Computed values

EuPd2Ge2 (space group P4/nmm); DFT-PBE; net magnetization 1.38 μB per atom
CuCrTiS4 (space group Imma), +1% biaxial strain in the (100) plane, other dimensions held; DFT (LDA); net magnetization 0.42 μB per atom
FeCoF₄ (space group Cmmm); vdW-DF-C09; net magnetization 0.25 μB per atom
Mg₂VO₄ (space group Fd-3m), ferromagnetically ordered; DFT-PBEsol; net magnetization 0.14 μB per atom
2H-barium manganese trioxide (space group P6₃/mmc), +1.5% equibiaxial strain in (0001), other strain components zero; DFT-PBEsol; net magnetization 0.60 μB per atom
NiPt (space group R-3m); DFT (LDA); net magnetization 0.47 μB per atom [experiment: Ni0.5Pt0.5 (alloy, Fm-3m): saturation moment per atom = 0.22 μB (average moment per atom)]
CrTiNbN₃ (space group P-3m1), uniaxial [0001] strain of +2.4%; DFT-PBEsol; net magnetization 0.36 μB per atom
B2 MnNi (space group Pm-3m); PW91 (remark: not the ground state); net magnetization 0.00 μB per atom
Mn₂HfCrO₆ (space group Pmm2); PBE+U; net magnetization 0.00 μB per atom
Co₂Ni₃Cu₂ (space group Cm); DFT-r2SCAN; net magnetization 0.79 μB per atom
Sr₂MnPt₂O₇ (space group P-42₁m); PBE+U; net magnetization 0.26 μB per atom
Na₆MnTe₄ (space group P6₃mc), opposite spins on successive (0001) layers; SCAN; net magnetization 0.00 μB per atom